First-principles data

Task: estimate the hybrid DFT (HSE06) result for scheelite-type calcium molybdenum oxide.
Answer: theoretical minimum direct band gap 4.86 eV and theoretical band-gap energy (incl. SOC) 4.86 eV
When it is measured, the band gap is 4.5 eV (tetragonal scheelite, single crystal, optical absorption).

Q: What does r²SCANh give for NiWO4 in P2/c?
A: The theoretical minimum direct band gap is 3.68 eV, the mass density is 8.02 g/cm³ and the E_compound − E_competing phases is -66 meV/atom.
When NiWO4 (P2/c) is measured, the smallest direct gap is 3.0 eV (nanostructure, UV-Vis-NIR absorbance).

Task: estimate the hybrid DFT (HSE06) result for zinc telluride.
Answer: theoretical minimum direct band gap 2.32 eV
In the lab, it shows a band gap of 2.26 eV (cubic, 300 K).

Q: What does HSE06+D3 give for Bi2TeS2 in R3m, #160?
A: The theoretical minimum direct band gap is 0.90 eV, the mass density is 7.52 g/cm³ and the E_compound − E_competing phases is 24 meV/atom.

Q: What does hybrid DFT (HSE06) give for Ca5Al2Sb6 in Pbam?
A: The theoretical minimum direct band gap is 0.63 eV and the theoretical band-gap energy (incl. SOC) is 0.55 eV.
In experiments on it, the optical gap is 0.65 eV (Ca5Ga2As6 type, optical absorption).

Q: What does hybrid DFT (HSE06) give for ZnCdMg2O4 in Pmn2_1, #31?
A: The theoretical minimum direct band gap is 3.14 eV and the theoretical band-gap energy (incl. SOC) is 3.14 eV.

Q: What does r²SCANh give for LaCsO2 in P6_3/mmc, #194?
A: The theoretical minimum direct band gap is 4.16 eV, the theoretical band-gap energy (incl. SOC) is 4.08 eV, the mass density is 5.99 g/cm³ and the E_compound − E_competing phases is -76 meV/atom.

Task: estimate the hybrid DFT (HSE06) result for Tl3TaSe4 in I-43m.
Answer: theoretical minimum direct band gap 2.78 eV